First-principles data

rev-vdW-DF2 predicts that LiY2TeBr5 in Pm has a magnetic moment of 0.00 μB/atom.
r²SCAN+D4 gives Ag3SO4 in Fm-3m a magnetic moment of 0.00 μB/atom.
r²SCAN+D4 predicts that NO2 (nitrogen dioxide) in Cm has a density of 1.99 g/cm³. Measurements on NO2 (solid, Im-3) find a density of 1.979 g/cm³ (78 K).
r²SCAN predicts that the rubidium sodium rhenium oxide Rb2NaReO5 in I4mm has a formation energy of -1.94 eV/atom.
r²SCAN+U gives the nickel iron fluoride NiFeF6 in P4/m a density of 3.64 g/cm³ and a states at Fermi level of 0.163 per eV per atom.
GGA-PBE predicts that the zirconium cobalt silicide ZrCoSi2 in Cmcm has a volume of 14.8 Å³/atom.
GGA-PBE gives the titanium manganese cobalt silicide TiMnCo4Si2 in P4/mmm a density of 7.11 g/cm³, an energy above competing phases of 7 meV/atom, a cohesive energy of 5.34 eV/atom and a states at Fermi level of 0.28 per eV per atom.
r²SCAN predicts that the scandium iron germanide ScFe6Ge6 in P6/mmm has a magnetic moment of 0.00 μB/atom.
GGA-PBE gives the Y-Fe-Ni compound YFe3Ni2 in P6/mmm a density of 7.24 g/cm³, an energy above competing phases of 71 meV/atom, a cohesive energy of 4.89 eV/atom and a states at Fermi level of 0.89 per eV per atom.
evGW0 predicts that O3-LCO has a calculated band gap of 3.41 eV.
r²SCAN+rVV10 gives LaH2Br in R-3m a calculated band gap of 2.63 eV.
r²SCAN gives the lithium scandium sulfide LiScS2 in C2 a calculated least direct gap of 2.01 eV.
r²SCAN+rVV10 gives PbCdSe2 in P3m1 a volume of 29.4 Å³/atom.
r²SCAN predicts that HgTaS2 in P63/mmc has a magnetic moment of 0.00 μB/atom.
GGA-PBE predicts that Sc4Sb2O in I4/mmm has a formation energy of -1.43 eV/atom.
r²SCAN+rVV10 gives Rb2SbBrCl4 in C2 a volume of 34.0 Å³/atom.
r²SCAN disordered spins, mean field gives spinel manganese ferrite in Fd-3m (transition: Curie) a mean-field Curie temperature from disordered spins of 813 K.
r²SCAN+rVV10 gives the thallium silver sulfide TlAgS2 in Pna21 a bulk modulus of 57 GPa.
r²SCAN gives YMn2O4 in I41/a a calculated least direct gap of 1.06 eV.
r²SCAN predicts that Tb2CuGe4O12 in P-1 has a volume of 13.3 Å³/atom. Measurements on Tb2CuGe4O12 (P-1) find a volume of 13.33 Å³/atom (diffraction).
r²SCAN+rVV10 gives N3S4Br in P21/m a volume of 22.6 Å³/atom.
r²SCAN+rVV10 gives CsCo2Te2 in I4/mmm (remark: the magnetic order is undecided) a magnetic moment of 0.00 μB/atom.
GGA-PBE gives HgAs2O6 in P-31m a calculated band gap of 0.72 eV.
DD-RSH-CAM with spin-orbit coupling predicts that Ga2AlN3 in Cmc21 has a calculated band gap of 4.59 eV. Measurements on Ga2AlN3 (alloy, P63mc) find a band gap of 4.09 eV (film, photoluminescence peak).
r²SCAN+rVV10 gives the thallium bismuth indium oxide Tl2BiInO4 in C2/c a density of 8.87 g/cm³ and a cohesive energy of 3.91 eV/atom.
HSE predicts that In4SbAs3 in I-42m has a calculated least direct gap of 0.21 eV.
r²SCAN predicts that Li3Er3Sb4 in I-43d has a density of 7.40 g/cm³.
r²SCAN gives Li4ThGeN4 in P21/m a magnetic moment of 0.00 μB/atom.
r²SCAN predicts that nitratine (sodium nitrate) in R-3c has a bulk modulus of 32 GPa. In experiments on NaNO3 (R-3c), the bulk modulus is 26.2 GPa.
r²SCAN+rVV10 gives PbTcI2Cl4 in P-1 a formation energy of -0.88 eV/atom.
r²SCAN+rVV10 gives Rb2Al2Sb2O7 in P-3m1 a magnetic moment of 0.00 μB/atom.
r²SCAN+U fit to orders, Monte Carlo predicts that LiFePO5 in C2/m (transition: Néel) has a Néel temperature by the fit to orders of 97 K.